DFT results

DFT-PBEsol gives chalcopyrite MgSiP₂ (I4̄2d) (+1.6% uniaxial strain along [001]) a unit-cell parameter a of 5.701 Å, a c-axis length of 10.24 Å, a ρ_calc of 2.282 g cm⁻³, a mean nearest-neighbour (NN) spacing of 2.324 Å, a shortest P–neighbor distance in the first coordination shell of 2.252 Å and a longest P bond length in the first coordination shell of 2.252 Å. As measured, unstrained MgSiP2 (chalcopyrite, I-42d) has a = 5.72, c = 10.12 Å (298 K) and a density of 2.296 g/cm³ (X-ray). DFT-PBE predicts that PbGe (I4̄m2) (remark: doubtful) has a mean density of states in a window of roughly ±0.2 eV centred on EF of 0.550 states/eV per atom. DFT-PBE predicts that InCu₂Ag (F4̄3m) has a V/N of 16.1 Å³/atom. DFT-r2SCAN predicts that Mo₃W₅ (P2) (+3.38% shear strain between [001] and [010]) has a mean density of states in a window of roughly ±0.2 eV centred on EF of 0.453 states/eV per atom, an E_strained − E_unstrained of 8.132 meV per atom and a τ_shear of 4.805 GPa. DFT-PBE predicts that WSiC₂ (P3m1) has an elastic stiffness coefficient c13 of 119.0 GPa, an elastic stiffness coefficient c33 of 482.4 GPa, an elastic stiffness coefficient c44 of 78.98 GPa, a Poisson's ratio from the Hill-averaged bulk and shear moduli of 0.280, a speed of sound (longitudinal, polycrystalline) of 6.725 km s⁻¹ and a transverse elastic wave velocity in the polycrystal of 3.718 km s⁻¹. DFT-r2SCAN gives vacancy-ordered double perovskite HfCs₂I₆ a ρ_calc of 4.878 g cm⁻³, a mean nearest-neighbour (NN) spacing of 3.142 Å, a unit-cell parameter a of 11.80 Å and a mean distance between the hafnium site and the 6 closest atoms of 2.848 Å. Experimentally, HfCs2I6 (Fm-3m) has a = 11.609 Å (crystal structure determination). PET-OMAD-S (machine-learned potential) gives Ga₂BaLi₂ (I4/mmm) a lowest zone-center optical phonon frequency (negative if imaginary) of 69.90 cm^-1. DFT-r2SCAN gives AgGa (Pm-3m) a V/N of 17.3 Å³/atom. Measurements on it find a volume of 15.94 Å³/atom (diffraction).